{"compound": "AlIrZr", "space_group": "P-62m", "method": "hybrid DFT (HSE06)", "volume [Å³ per atom]": 17.2}
{"compound": "Ba4BrTe3", "space_group": "I4/mmm", "method": "r2SCAN+rVV10", "volume [Å³ per atom]": 41.2}
{"compound": "NaPSn", "space_group": "P3m1", "experimental value": "NaPSn (P63mc): optical gap 0.95 eV (from a Tauc plot for an indirect gap, at an unstated temperature, by diffuse reflectance)", "method": "hybrid DFT (HSE06)", "calculated bandgap energy [eV]": 1.14}
{"compound": "(010) CuFe7O16Si4 surface", "space_group": "Pc", "system": "on: cation", "method": "r2SCAN+U", "adsorption energy of H2O at a cation site [eV]": -0.97, "adsorption energy of NH3 at a cation site [eV]": -1.24, "relative energy of adsorption ΔE_ad(H2O) − ΔE_ad(NH3) at a surface metal or metalloid ion [eV]": 0.27}
{"compound": "BaHfSe2Te", "space_group": "Pnma", "method": "r2SCAN+rVV10", "calculated bandgap energy [eV]": 0.68}
{"compound": "Mg46N31H3", "space_group": "P1", "system": "(-111) surface", "method": "DFT (r2SCAN)", "surface energy per unit area [J/m²]": 1.11}
{"compound": "Mg2Ti3Pd17Au6", "space_group": "P4/mmm", "system": "(001) surface", "method": "RPBE", "RPBE ΔE_ads(*H) [eV]": 0.07, "E_ads of OH (RPBE) [eV]": -0.16, "RPBE adsorption energy difference ΔE_H − ΔE_OH [eV]": 0.23}
{"compound": "Mg2Hg8SeS9", "space_group": "C2", "method": "r2SCAN+rVV10", "shallow-donor binding energy in the hydrogenic effective-mass approximation [meV]": 16.4, "donor Bohr radius [Å]": 20.2, "static relative permittivity ε_r screening a point charge": 22.2}
{"compound": "AgCu2O4Pt", "space_group": "Pnnm", "method": "DFT (r2SCAN)", "largest local moment [μB]": 0.54, "saturation magnetic polarisation J_s [T]": 0.00, "magnitude of the spin polarization at the Fermi level [%]": 0.00, "energy change from FM to the most stable non-FM ordering [meV per magnetic atom]": -39}
{"compound": "O6Pb2SbY", "space_group": "C2", "method": "DFT (r2SCAN)", "ρ_calc [g/cm3]": 8.21, "cohesive energy E_c [eV per atom]": 4.97}
{"compound": "Al2Au7Re2Si2", "space_group": "I4/mmm", "method": "DFT (r2SCAN)", "incompressibility [GPa]": 175}
{"compound": "O7Ta2Zr", "space_group": "C2/c", "method": "DFT (r2SCAN)", "hole self-trapping energy [eV]": 0.52, "position of the hole polaron level relative to the valence band edge [eV]": 1.71}